formula  symmetry  system  method  remark  result  measured
MgSc3Ru2  P4/mmm  -  DFT-PBEsol  -  formation energy -0.4 eV/atom  -
Ge2PbSi2  #44  -  DFT-PBEsol  -  volume 25 Å³/atom  -
AsBe2Na2P  #12  -  DFT (LDA)  -  calculated band gap 1.1 eV  -
F6MgPb  #225  -  PET-MAD-S 1.6 (machine-learned potential)  -  volume 17 Å³/atom  F6MgPb (R-3): volume 13.88 Å³/atom (diffraction)
NiAs-type CuSn  #194  -  HISS  -  calculated band gap 0.0 eV  -
CdO5Zn4  #139  cell parameters taken from MgZn4O5  hybrid DFT (HSE06)  -  mean distance to the nearest neighbour 2.057 Å; mean distance from the Cd site to its 6 nearest neighbours 2.181 Å  -
ScInZr4N6  C2/m  -  DFT (LDA)  doubtful: it includes the strain energy of another functional's geometry  energy of mixing from ScZr2N3 and InZr2N3 in the P-3m1 structure 25.47 meV/atom  -
CdCo3Ge2  #191  -  DFT (r2SCAN)  -  volume 15 Å³/atom  -
HgNa2S3SeSi  #8  -  SevenNet-0 (machine-learned potential)  -  formation energy -0.7 eV/atom  -
Y2Zr2GeSi  P4mm  -  SCAN  -  formation energy -0.8 eV/atom  -
Co2RhSnY2  #12  -  DFT (r2SCAN)  doubtful: it relaxed to a cell whose proportions differ from the given one's by over 8%  bulk modulus 105 GPa  -
CaWO4  P2/c  +1.6% biaxial strain in the (100) plane, other dimensions held  DD-RSH-CAM  -  calculated smallest direct gap 6.634 eV  -
B4NbV  #47  SL with (m, n) = (1, 1)  DFT-PBEsol  -  density of states within about 0.4 eV of the Fermi level 0.402 states/eV per atom; shear modulus (Hill average) 231.5 GPa; Young's modulus (Hill average) 551.7 GPa; Drude plasma energy (mean over directions) 6.399 eV; resistivity times mean free path, ρλ (mean over directions) 7.086 10⁻¹⁶ Ω m²; Poisson's ratio (Hill average) 0.192  -
Ga2IrLi  #225  -  PET-OMAD-S (machine-learned potential)  -  bulk modulus 128 GPa  -
scandium phosphate  #14  -  evGW0@r²SCAN  -  calculated band gap 5.8 eV  ScPO4 (I41/amd): optical gap 7.5 eV (powder, exciton peak in VUV luminescence excitation spectrum)
Mn2CoZn  P4mm  at 5 GPa  LAK  -  density of states within about 0.2 eV of the Fermi level 0.753 states/eV per atom; mean Fermi velocity 2.634 10⁵ m/s; spin polarisation near the Fermi level -53.56 %; largest spin moment on one atom 3.749 μB  -